Compound	Space group	System	Theory	Result	experimental value
stannite-type Cu2ZnGeSe4	-	-	PET-OMAD-S (machine-learned potential)	volume per atom 21.4 Å^3/atom	volume 21.73 Å³/atom (diffraction)
delafossite LaCuO2	R-3m	-	PET-OMAD-S (machine-learned potential)	K_0 115 GPa	bulk modulus 154 GPa (delafossite, powder, 298 K, 3rd-order Birch-Murnaghan fit, high-pressure XRD)
Ge3Si	P3m1	-3% (0001) biaxial strain	GFN1-xTB (tight binding)	strain-induced change in total energy 22.40 meV/atom; average in-plane stress (tensile positive) -5.222 GPa	-
AlBN2	P-4m2	-2% (110) biaxial strain	PET-OMAD-S (machine-learned potential)	volume per atom 7.9 Å^3/atom	-